DFT results

According to PBE+D3(BJ), ScNbP2I2 [No. 6] (remark: without LO-TO splitting) has a top zone-centre optical mode of 406 cm^-1. According to PET-OMat-S (machine-learned potential), a 2D form of germanium selenide (GeSe) (remark: without LO-TO splitting) has a top zone-centre optical mode of 232 cm^-1. When MnS (rock salt, Fm-3m) is measured, the highest zone-centre phonon is 185 cm⁻¹ (infrared reflectance). According to CHGNet 0.3.0 (machine-learned potential), manganese sulfide (MnS) [No. 225] (remark: not the ground state; without LO-TO splitting) has a top zone-centre optical mode of 186 cm^-1. According to MACE-MPA-0 (machine-learned potential), RbLaSn2O6 [No. 123] (remark: without LO-TO splitting) has a top zone-centre optical mode of 679 cm^-1. In the lab, unstrained SiO2 (P3221) shows a highest zone-centre phonon of 1157 cm⁻¹ (1.5 K, infrared reflectivity fit). According to GGA-PBEsol, low quartz (silica) (+2.4% [0001] uniaxial strain) (remark: without LO-TO splitting) has a top zone-centre optical mode of 1148 cm^-1. Measurements on HfSiO4 (I41/amd) find a highest zone-centre phonon of 1018 cm⁻¹ (Raman spectroscopy). At the PET-OMAD-S (machine-learned potential) level, hafnium silicate (HfSiO4) [No. 65] (remark: without LO-TO splitting) shows a top zone-centre optical mode of 848 cm^-1. In the lab, BaO (Fm-3m) shows a highest zone-centre phonon of 146 cm⁻¹ (infrared TO mode). At the GGA-PBE level, barium oxide (BaO) [No. 194] (remark: without LO-TO splitting) shows a top zone-centre optical mode of 241 cm^-1. At the MACE-MPA-0 (machine-learned potential) level, RuNbN2 [No. 141] (remark: without LO-TO splitting) shows a top zone-centre optical mode of 438 cm^-1.